Formula & Symmetry & Case & observed & Functional & Remark & Result \\
\hline
Sr$_6$Te$_3$S$_2$Se & No. 5 & - & - & hybrid DFT (HSE06) & - & hole mass (harmonic mean over directions) 0.446 m_e; energy of mixing from Sr6S5Se and Sr6Te5Se in the C2/m structure 37.50 meV/atom \\
YScO$_4$ & No. 8 & at 6 gigapascals & - & hybrid DFT (HSE06) & without LO-TO splitting & highest zone-center phonon frequency 1031 cm⁻¹ \\
YPd$_2$Al$_3$ & No. 191 & - & - & DFT-PBEsol & - & density of states within about 0.2 eV of the Fermi level 0.422 states/eV per atom; shear modulus (Hill average) 70.14 GPa; Young's modulus (Hill average) 177.0 GPa; elastic constant C11 201.4 GPa; elastic constant C12 70.49 GPa; elastic constant C13 80.58 GPa \\
silicon carbide & No. 187 & - & SiC (R3m): volume 10.33 Å³/atom (diffraction) & r²SCAN+rVV10 & - & volume 14.0 Å³ per atom \\